Simulation summary

Al1 Ga1 Mn4 N2 (P6̄m2) / DFT (PBEsol) / computed band gap: 0.0 eV
chalcopyrite AgInSe₂, (110)-plane biaxial strain: -0.5% / PBE0 / computed band gap: 1.6 eV; vs experimental value: unstrained AgInSe2 (chalcopyrite, I-42d): band gap 1.24 eV (300 K)
foordite (SnNb₂O₆), (001)-plane biaxial strain: +1.5% / PBE0 / computed band gap: 3.3 eV; vs experimental value: unstrained SnNb2O6 (C2/c): band gap 2.4 eV
Nb1 O8 Sc2 V1 (Amm2) / DD-RSH-CAM / computed band gap: 6.3 eV
Co1 Ir1 Sc1 Sn1 (F4̄3m) / WC / computed band gap: 0.0 eV
Al4 Fe1 Ni1 Ru2 (P4mm) / HSEsol / computed band gap: 0.0 eV
Al4 In1 N1 P4 (Imm2) / r2SCAN meta-GGA / computed band gap: 1.4 eV
NbW2S3Se3 (P3m1) / HSEsol / computed band gap: 0.0 eV
S (P2₁/c) / AK13 / computed band gap: 2.9 eV; vs experimental value: S (native sulfur, Fddd): band gap 2.6 eV (approximate)
ZnSe (P63mc) / HISS / computed band gap: 3.0 eV; vs experimental value: ZnSe (F-43m): band gap 2.58 eV (298 K)
C₂₆H₂₆I₂N₂S₃ (P1̄) / HSE06+D3(BJ) / computed band gap: 1.5 eV
Mo3 S6 Se2 W1 (Imm2), under 1 GPa pressure / HSE06 hybrid DFT / computed band gap: 1.2 eV
As2 Ca1 Pd2 Sm1 (P3̄m1) / DFT (PBEsol) / computed band gap: 0.0 eV
S7 Sn1 Y4 (P3̄m1) / HSE06 hybrid DFT / computed band gap: 2.1 eV
Nb1 O7 Y3 (Pnma), cell parameters taken from La₃NbO₇ / HSE12 / computed band gap: 4.9 eV
As1 Se2 (C2/m), under 4 GPa pressure / DFT-LDA (remark: doubtful: the gap is so narrow that the bands may be crossed or inverted) / computed band gap: 0.1 eV